Calculated properties

As measured, unstrained CdS (wurtzite, zincblende) has an electron mass of 0.21 m_e (300 K). hawleyite (cadmium sulfide) (+2.4% biaxial strain in the (001) plane) was studied in GLLB-SC, where its electron effective mass equals 0.17 electron masses. Experiment gives unstrained LaH2 (Fm-3m) a volume of 15.17 Å³/atom (diffraction). Within DFT-PBEsol, fluorite-type LaH2 (Fm-3m) (-0.5% biaxial strain in the (001) plane) is found to have a volume of 14.5 Å³ per atom. trigonal BeAl₂Rh₃ (P3̄m1) was studied in DFT-PBEsol, where its formation energy equals -0.96 eV per atom. cubic Cs₄I₃Cl (Im3̄m) was studied in DFT-PBEsol (remark: doubtful: the cell and its end members may not have kept one structure), where its energy of mixing from CsCl and CsI in the Pm-3m structure equals 28.94 meV/atom. trigonal GeSi₃ (P3m1) was studied in GFN1-xTB (tight binding), where its hole mass (harmonic mean over directions) equals 0.317 m_e. Within LAK, cubic strontium chloride (+2% biaxial strain in the (001) plane) is found to have an energy relative to the unstrained cell of 5.330 meV/atom and a mean in-plane stress, positive in tension of 1.648 GPa. Within PET-OMAD-S (machine-learned potential), niobium iron antimonide half-Heusler is found to have a shear modulus (Hill average) of 71.15 GPa, a Young's modulus (Hill average) of 184.8 GPa, an elastic constant C11 of 289.6 GPa, an elastic constant C12 of 84.95 GPa, an elastic constant C44 of 55.58 GPa and a Poisson's ratio (Hill average) of 0.299. tetragonal Be₂TeSe (P4̄m2) was studied in DFT (LDA), where its elastic Debye temperature equals 390.0 K. Experiment gives unstrained MgO (rock-salt, Fm-3m) a band gap of 7.8 eV (approximate). cubic magnesium oxide (MgO) (Fm3̄m) (+1.12% shear strain between [001] and [110]) was studied in WC, where its computed smallest direct gap equals 4.591 eV. collapsed tetragonal CaFe2As2 (I4/mmm) was studied in DFT (LDA), where its formation energy equals -0.67 eV per atom. rhombohedral InAlO₃ (R3m) was studied in rSCAN, where its formation energy equals -2.60 eV per atom. Within DFT-PBEsol, tetragonal In₂GaP₂As (I4̄m2) is found to have a mean lattice thermal conductivity at 300 K of 18.50 W/(m K), a lattice thermal conductivity across the c axis at 300 K of 21.41 W/(m K) and a mean lattice thermal conductivity at 300 K with a single isotope of each element of 18.67 W/(m K).